First-principles data

formula & symmetry & system & functional & remark & result & measured \\
\hline
Li₂HgPbO₄ & I4̄2m & - & DFT-HSE06 & - & E_f -1.12 eV per atom & - \\
Al₃NP₂ & P3m1 & - & EV93 & - & effective mass of electrons 0.21 m_e & - \\
inverse spinel Fe₃O₄ & - & uniaxial strain ∥ [001]: -3% & DFT-PBEsol & doubtful & strain energy 1.583 meV per atom; uniaxial stress σ (positive in tension) -2.086 GPa & - \\
CdBiO₂I & I4mm & - & rMGGAC & - & calculated energy band gap 2.50 eV & CdBiO2I (alloy, I4/mmm): band gap 2.52 eV (nanostructure, optical absorption edge) \\
Ti₃Ir₂CoAl₃ & P6̄2m & - & SevenNet-l3i5 (machine-learned potential) & - & atomic volume 14.6 Å3/atom & - \\
MgScNO & P4/mmm & under 7.5 GPa pressure & PET-OMAD-S (machine-learned potential) & without LO-TO splitting & ω_max(Γ) 568 cm^-1 & - \\
KO₂F₂ & C2/m & - & AM05 & doubtful: it relaxed to a cell whose proportions differ from the given one's by over 8%; without LO-TO splitting & ω_max(Γ) 1576 cm^-1 & - \\
TiPtSSe₃ & P3m1 & lattice fixed to that of ZrPtSSe₃ & rVV10 & - & lowest zone-center optical phonon frequency (negative if imaginary) 22.53 cm^-1 & - \\
BaSe3 & P-421m & - & DFT-PBEsol & without LO-TO splitting & ω_max(Γ) 242 cm^-1 & - \\
GeSbSe₃ & R3̄ & - & HSE06+D3(BJ) & - & harmonic average of the effective mass of holes over crystal directions 0.243 m_e & - \\
ordered Mg₀.₆Zn₀.₄Se & C2/m & - & MS0 & - & calculated lowest direct bandgap 0.912 eV & - \\
PbSnTeSe & P2₁/m & strained +1.2% in shear between [100] and [010] & DFT-PBEsol & without LO-TO splitting & ω_max(Γ) 123 cm^-1 & - \\
KLi2Sb & R-3m & - & DFT-PBEsol & without LO-TO splitting & ω_max(Γ) 385 cm^-1 & - \\
RbSr₂O₆At & R3̄ & - & DFT-PBEsol & - & harmonic average of the effective mass of holes over crystal directions 2.729 m_e; Hill shear modulus 26.05 GPa; VRH-averaged elastic modulus E 66.69 GPa; C11 104.6 GPa; C12 45.55 GPa & - \\
LaPdIrGe₂ & I4̄m2 & - & SevenNet-0 (machine-learned potential) & - & C44 25.25 GPa; Poisson's ratio (Voigt–Reuss–Hill average) 0.392; polycrystalline longitudinal sound velocity 3.820 km s⁻¹; polycrystalline shear wave velocity 1.609 km s⁻¹; ΘD (elastic) 201.3 K & - \\
NbRhCo₄ & F4̄3m & - & MACE-MPA-0 (machine-learned potential) & - & atomic volume 12.5 Å3/atom & - \\
CoBa₂I₆ & C2/m & - & r2SCAN+rVV10 & - & harmonic average of the effective mass of holes over crystal directions 1.440 m_e; max. atomic spin moment ms 2.565 μB & - \\
TiMnPt2 & I4/mmm & - & DFT-r2SCAN & without LO-TO splitting & ω_max(Γ) 264 cm^-1 & - \\
NaAgAl₂S₄ & I4̄ & - & vdW-DF3-opt2 & - & harmonic average of the effective mass of holes over crystal directions 1.767 m_e & - \\
HfSn₂GeO₈ & Cmmm & - & DFT-HSE06 & - & calculated energy band gap 3.66 eV & - \\
PbTa₂O₆ & P4/mmm & uniaxial strain ∥ [001]: +2.25%, transverse dimensions constant & DFT-r2SCAN & - & calculated lowest direct bandgap 2.957 eV & - \\
Bi₄Se₃O₄ & Amm2 & - & DFT (LDA) & doubtful: it includes the strain energy of another functional's geometry & E_f -1.02 eV per atom & - \\
Li6PN & P-3m1 & 2 + 2 superlattice & DFT-PBEsol & - & atomic volume 11.6 Å3/atom & - \\
TiAu₅ & Cmmm & - & r2SCAN+rVV10 & - & atomic volume 17.0 Å3/atom & - \\